Zr2RhCu (Amm2) by r²SCAN => V/N 17.9 Å^3/atom
monoclinic RbMnSbTe3 (P21/m, No. 11) by r2SCAN+rVV10 => V/N 36.3 Å^3/atom
tetragonal GdAgS2 (P41212, No. 92) by r²SCAN => V/N 23.3 Å^3/atom [experiment: GdAgS2 (P21): volume 22.65 Å³/atom (diffraction)]
tetragonal Nb4NiAs (P4/mcc, No. 124) by r²SCAN => V/N 16.3 Å^3/atom
monoclinic HfMo2Mn9 (Cm, No. 8) by r²SCAN => V/N 14.0 Å^3/atom
Sc6Cu5Au (Cmmm) by r²SCAN => V/N 17.4 Å^3/atom
cubic ScZrPdPt (F-43m, No. 216) by r²SCAN => V/N 18.2 Å^3/atom
orthorhombic Rh2AgZn3 (Cmmm, No. 65) by r²SCAN => V/N 13.9 Å^3/atom
orthorhombic PrPdSn (Pnma, No. 62) by r²SCAN => V/N 23.9 Å^3/atom [experiment: volume 23.26 Å³/atom (diffraction)]
tetragonal La2Ni4SbAs3 (P-4m2, No. 115) by r²SCAN => V/N 17.8 Å^3/atom
orthorhombic Ca2Cu3As4 (Ibam, No. 72) by r²SCAN => V/N 18.8 Å^3/atom
orthorhombic CaPd2Al10 (Cmcm, No. 63) by r²SCAN => V/N 16.7 Å^3/atom
monoclinic LiEuB3S6 (Cc, No. 9) by r²SCAN => V/N 20.6 Å^3/atom
orthorhombic BaInAl (Pnma, No. 62) by r²SCAN => V/N 29.9 Å^3/atom
Nb14WIr (Cmmm) by r²SCAN => V/N 17.5 Å^3/atom
orthorhombic IrGaGe2 (Cmcm, No. 63) by r²SCAN => V/N 16.5 Å^3/atom